First-principles data

Q: What does DFT-PBEsol give for anatase titania?
A: The shear modulus (VRH average) is 57.51 GPa, the polycrystalline Young's modulus (Hill) is 156.7 GPa, the single-crystal elastic constant C11 is 358.0 GPa, the single-crystal elastic constant C12 is 153.8 GPa and the single-crystal elastic constant C13 is 148.8 GPa.
Measurements on TiO2 (rutile, P42/mnm) find a shear modulus of 111.5 GPa (polycrystal, 298 K). Measurements on TiO2 (tetragonal) find a Young's modulus of 287 GPa (polycrystal, 293 K).

Task: estimate the HISS result for wurtzite zinc(II) oxide (+0.5% uniaxial strain along [1-100]).
Answer: average volume per atom 11.7 Å³/atom
When unstrained ZnO (P63mc) is measured, the volume is 11.80 Å³/atom (diffraction).

Task: estimate the DFT-HSE06 result for Zr$_2$PdSi$_2$ (Immm).
Answer: theoretical E$_g$ 0.00 eV

Task: estimate the r2SCAN+SOC result for TaVB4 (Immm).
Answer: formation energy from the elements -0.71 eV per atom

Task: estimate the DFT-r2SCAN result for Sn$_3$HgPb$_2$S$_6$ (P$\bar{3}$1m) (remark: doubtful: the cell and its end members may not have kept one structure).
Answer: energy relative to the composition-weighted average of SnHgS$_2$ and SnPbS$_2$ in their P$\bar{3}$m1 forms 57.83 meV/atom

Q: What does DFT-PBEsol give for rutile molybdenum(IV) oxide (P4$_2$/mnm)?
A: The magnetization M is 0.61 Bohr magnetons per atom.

Q: What does HSE06+D3(BJ) give for TaNbCSe$_2$ (P3m1)?
A: The lowest zone-center optical phonon frequency (negative if imaginary) is 115.7 cm^-1.

Task: estimate the PET-MAD-S 1.6 (machine-learned potential) result for Mg2Cd3ZnTe6 (P-4m2).
Answer: B$_0$ 39 GPa